Simulation summary

GGA-PBE gives Cs4 F5 Rb1 (No. 12) a computed smallest direct gap of 5.538 eV.
HSEsol predicts that the Al3 As1 In1 Sb3(11-20) surface (No. 160) (4.3 Å thin film) has a computed smallest direct gap of 1.578 eV.
HSE predicts that the Hf1 S3 Sn1(010) surface (No. 62) (7.4 Å thin film) has a computed smallest direct gap of 2.312 eV.
GGA-PBE gives Fe1 Se1 Te1 (No. 31) a computed smallest direct gap of 0.585 eV.
RPBE predicts that the zinc-blende AlAs(110) surface (6.0 Å thin film) has a computed smallest direct gap of 0.574 eV. Measurements on bulk AlAs (zincblende, F-43m) find a smallest direct gap of 3.14 eV (300 K, transmission).
HSE predicts that the Hg2 Mg1 S1 Te2(100) surface (No. 44) (6.7 Å thin film) has a computed smallest direct gap of 1.394 eV.
LDA (VWN) gives rock-salt MgS a computed smallest direct gap of 3.394 eV.
HSE06@PBE predicts that Pd1 Pt1 Se4 (No. 14) has a computed smallest direct gap of 1.317 eV.
HSE gives CsCl-type RbBr (No. 221) a computed smallest direct gap of 5.570 eV. Experimentally, RbBr (rocksalt, Fm-3m) has a band gap of 7.4 eV.
HSE06@PBE gives orthorhombic CsPbBr3 (Pnma) a computed smallest direct gap of 3.749 eV.
GGA-PBEsol predicts that InGa2Al2As5 (R3m) has a computed smallest direct gap of 0.221 eV.
HSEsol predicts that As3 Ga5 P2 (No. 160) has a computed smallest direct gap of 1.714 eV. Experiment gives GaAs0.6P0.4 (alloy, F-43m) a band gap of 1.91 eV (300 K).